Computed values

Al3PAs2 in I-4m2, using the Ga3PAs2 cell parameters by PBE -> calculated lowest direct band-gap energy E_dir 1.782 eV
TiSnF8, 2D form, biaxial in-plane strain ε = +1% by optB86b-vdW -> ionization energy 10.85 eV
pyrite-type PtAs2 by MACE-MPA-0 (machine-learned potential) -> incompressibility 141 GPa; vs expt.: bulk modulus = 224 GPa (cubic pyrite, powder, synchrotron X-ray diffraction in diamond anvil cell)
SnS2, 2D form by HSE06@PBE -> ionization energy 7.38 eV
MoReTe4 in R3m by rev-vdW-DF2 -> ρ_calc 8.527 g/cc, avg. NN distance rNN 2.718 Å, unit-cell edge length a 3.613 Å, c-axis lattice parameter 40.95 Å, ⟨dNN⟩ (Te site, 3-fold coordination) 2.718 Å
CsCl-type RbCl, +3% isotropic strain within the (111) plane by PBE -> lowest Γ-point phonon frequency excluding acoustic modes (imaginary reported as negative) 61.40 cm⁻¹, ⟨ε∞⟩ 2.542, orientationally averaged refractive index in the long-wavelength limit 1.595, optical birefringence (extraordinary minus ordinary) 0.009; vs expt.: unstrained RbCl (Fm-3m): electronic permittivity = 2.19, refractive index = 1.479 (at 2000 nm)
SnPtS4 in P3m1 by PET-OMat-S+D3(BJ) (machine-learned potential) (remark: without LO-TO splitting) -> highest-frequency Γ mode without LO–TO splitting 352 cm⁻¹
ordered PtTiGe0.5Si1.5 in Pm, using the Pt2Ni2GeSi3 cell parameters by r²SCAN+rVV10 -> N(E) within ~0.2 eV of EF 0.473 states/eV per atom